hybrid DFT (HSE06) run on Sr2BiRuO6 (P21/c) finished: calculated smallest direct band-gap energy Eg,dir = 1.37 eV
r²SCAN+rVV10 run on Cs2KInI4 (cesium potassium indium iodide) (P2/m) finished: calculated smallest direct band-gap energy Eg,dir = 3.21 eV, calculated band gap with SOC = 3.00 eV
hybrid DFT (HSE06) run on TlErMgBr6 (thallium erbium magnesium bromide) (P-31c) (remark: 4f levels left out) finished: calculated smallest direct band-gap energy Eg,dir = 4.60 eV
hybrid DFT (HSE06) run on CsFe(SeO3)(SeO4) (R32) finished: calculated smallest direct band-gap energy Eg,dir = 3.66 eV
hybrid DFT (HSE06) run on ZrNb4S8 (zirconium niobium sulfide) (P63/mmc) finished: calculated smallest direct band-gap energy Eg,dir = 0.47 eV, calculated band gap with SOC = 0.23 eV, calculated smallest direct gap including spin–orbit coupling (SOC) = 0.45 eV
hybrid DFT (HSE06) run on C12H26Cl4N2O2Pt (P-1) finished: calculated smallest direct band-gap energy Eg,dir = 3.59 eV, calculated band gap with SOC = 3.55 eV, calculated smallest direct gap including spin–orbit coupling (SOC) = 3.55 eV
hybrid DFT (HSE06) run on pyrochlore Gd2Sn2O7 finished: calculated smallest direct band-gap energy Eg,dir = 4.53 eV, calculated band gap with SOC = 4.52 eV [experimental value: band gap 4.9 eV (experimental value quoted from Pei et al.)]
hybrid DFT (HSE06) run on Cd2Nb2O7 (cadmium niobium oxide) (Ima2) finished: calculated smallest direct band-gap energy Eg,dir = 4.00 eV, calculated band gap with SOC = 3.55 eV
hybrid DFT (HSE06) run on LiHfF5 (lithium hafnium fluoride) (C2/c) finished: calculated smallest direct band-gap energy Eg,dir = 9.32 eV, calculated band gap with SOC = 9.21 eV, calculated smallest direct gap including spin–orbit coupling (SOC) = 9.23 eV
hybrid DFT (HSE06) run on PN4H8At (P4/nbm) finished: calculated smallest direct band-gap energy Eg,dir = 4.38 eV, calculated band gap with SOC = 3.82 eV, calculated smallest direct gap including spin–orbit coupling (SOC) = 3.82 eV
hybrid DFT (HSE06) run on SrCrN2 (strontium chromium nitride) (P21/c) finished: calculated smallest direct band-gap energy Eg,dir = 1.25 eV
hybrid DFT (HSE06) run on Cs2Al2Si3O10 (Fdd2) finished: calculated smallest direct band-gap energy Eg,dir = 6.58 eV, calculated band gap with SOC = 6.58 eV
hybrid DFT (HSE06) run on Ca7CuPt2O12 (calcium copper platinum oxide) (C2) finished: calculated smallest direct band-gap energy Eg,dir = 3.18 eV, calculated band gap with SOC = 3.11 eV
hybrid DFT (HSE06) run on BaZn2(BO3)2 (P-1) finished: calculated smallest direct band-gap energy Eg,dir = 5.52 eV, calculated band gap with SOC = 5.00 eV
hybrid DFT (HSE06) run on Gd3Fe4AmO12 (gadolinium iron americium oxide) (Pm) finished: calculated smallest direct band-gap energy Eg,dir = 3.17 eV
hybrid DFT (HSE06) run on Gd6RhCl10 (gadolinium rhodium chloride) (P-1) finished: calculated smallest direct band-gap energy Eg,dir = 0.66 eV
hybrid DFT (HSE06) run on RbNdIn2I6 (rubidium neodymium indium iodide) (R3) (remark: 4f levels left out) finished: calculated smallest direct band-gap energy Eg,dir = 2.96 eV
hybrid DFT (HSE06) run on RbSnBr2Cl (I4/mcm) finished: calculated smallest direct band-gap energy Eg,dir = 1.43 eV, calculated band gap with SOC = 1.08 eV, calculated smallest direct gap including spin–orbit coupling (SOC) = 1.08 eV
hybrid DFT (HSE06) run on Pb3Zn3V2TeO14 (P321) finished: calculated smallest direct band-gap energy Eg,dir = 4.78 eV, calculated band gap with SOC = 4.07 eV, calculated smallest direct gap including spin–orbit coupling (SOC) = 4.55 eV [experimental value: band gap 3.68 eV (trigonal)]
hybrid DFT (HSE06) run on AuSb2H4F16 (P-1) finished: calculated smallest direct band-gap energy Eg,dir = 3.88 eV, calculated band gap with SOC = 3.07 eV
hybrid DFT (HSE06) run on C14H18O3 (P21) finished: calculated smallest direct band-gap energy Eg,dir = 4.37 eV, calculated band gap with SOC = 4.37 eV
DFT (r2SCAN) run on K2CeSi3O9 (P63/m) finished: calculated smallest direct band-gap energy Eg,dir = 2.38 eV
hybrid DFT (HSE06) run on Cs2TlIrCl6 (cesium thallium iridium chloride) (Fm-3m) finished: calculated smallest direct band-gap energy Eg,dir = 3.28 eV, calculated band gap with SOC = 2.81 eV, calculated smallest direct gap including spin–orbit coupling (SOC) = 2.91 eV
hybrid DFT (HSE06) run on KAlF4 (P4/mbm) finished: calculated smallest direct band-gap energy Eg,dir = 9.57 eV, calculated band gap with SOC = 9.54 eV
hybrid DFT (HSE06) run on Cm2O2(CO3) (Cmcm) finished: calculated smallest direct band-gap energy Eg,dir = 5.24 eV, calculated band gap with SOC = 4.78 eV
hybrid DFT (HSE06) run on BaAs2S4 (P1) finished: calculated smallest direct band-gap energy Eg,dir = 2.75 eV, calculated band gap with SOC = 2.70 eV
GW (G0W0@r²SCAN) run on ZnTa2O6 (zinc tantalum oxide) (Pbcn) finished: calculated smallest direct band-gap energy Eg,dir = 5.07 eV, QP weight at the VBM = 0.76, QP weight at the CBM = 0.80, calculated band gap with SOC = 4.94 eV, calculated smallest direct gap including spin–orbit coupling (SOC) = 5.00 eV [experimental value: band gap 4.36 eV]
r²SCAN+rVV10 run on RbAuH (rubidium gold hydride) (Cmmm) finished: calculated smallest direct band-gap energy Eg,dir = 1.21 eV, calculated band gap with SOC = 0.51 eV
hybrid DFT (HSE06) run on Li3PbMnO6 (P1) finished: calculated smallest direct band-gap energy Eg,dir = 1.63 eV, calculated band gap with SOC = 1.50 eV
r²SCAN+rVV10 run on C15H12BrN3O (P21) finished: calculated smallest direct band-gap energy Eg,dir = 2.93 eV
hybrid DFT (HSE06) run on Cu2InGaS4 (copper indium gallium sulfide) (I-42m) finished: calculated smallest direct band-gap energy Eg,dir = 1.43 eV, calculated band gap with SOC = 1.41 eV
hybrid DFT (HSE06) run on Rb2Sb2OF10 (P21/c) finished: calculated smallest direct band-gap energy Eg,dir = 6.28 eV, calculated band gap with SOC = 6.28 eV, calculated smallest direct gap including spin–orbit coupling (SOC) = 6.28 eV